Calculated properties

In the lab, unstrained SnBaO3 (cubic perovskite, Pm-3m) shows a band gap of 2.99 eV (single crystal, 300 K, optical absorption). With PBEsol, we obtain for cubic SnBaO₃ (+3% biaxial strain in the (111) plane, other dimensions held) a calculated band gap of 0.00 eV.
Calculations on NbV₂TiO₈ (Pm, No. 6) with r2SCAN yield a density of states within about 0.4 eV of the Fermi level of 0.217 states/eV per atom, a spin polarisation near the Fermi level of 96.59 % and a largest spin moment on one atom of 1.407 μB.
Experiment gives WB (I41/amd) a volume of 10.27 Å³/atom (diffraction). Calculations on beta-WB (Cmcm, No. 63) with PBE yield a volume of 10.5 Å³ per atom.
Experiment gives Pt (Fm-3m) a band gap of 0 eV (a metal, no gap). Calculations on body-centered cubic Pt with PBEsol yield a calculated band gap of 0.00 eV.
In the lab, Ga0.6In0.4As (alloy, F-43m) shows a band gap of 0.9 eV (polycrystal, direct, n-type, extrapolated to 0 K, optical absorption). Calculations on Ga₃In₂As₅ (I4̄m2, No. 119) (+2.25% uniaxial strain along [110], other dimensions held) with revTPSS yield a calculated band gap of 0.00 eV.
With BLYP, we obtain for SnCoN₂ (P3m1, No. 156) a formation energy of 0.49 eV per atom.
Calculations on NaBaSnBiO6 (F-43m) with AM05 yield a volume of 14.3 Å³ per atom.
Calculations on AlIn₅N₆ (P3m1, No. 156) (+1.5% biaxial strain in the (0001) plane) with PET-MAD-S 1.6 (machine-learned potential) yield a volume of 14.9 Å³ per atom.
Calculations on fluorite-type In₂Pt with PBEsol yield a formation energy of -0.48 eV per atom.
As measured, Al0.5In0.5P (alloy, F-43m) has a smallest direct gap of 2.69 eV (film, 5 K). With r2SCAN, we obtain for AlInP₂ (R3m, No. 160) (+2% biaxial strain in the (0001) plane) a calculated band gap of 1.60 eV.
Calculations on MoCr22C6 (Fm-3m) with PBE yield a volume of 10.2 Å³ per atom.
Calculations on BiSbSeTe₂ (Cm, No. 8) with PBE+D3 yield a volume of 32.3 Å³ per atom.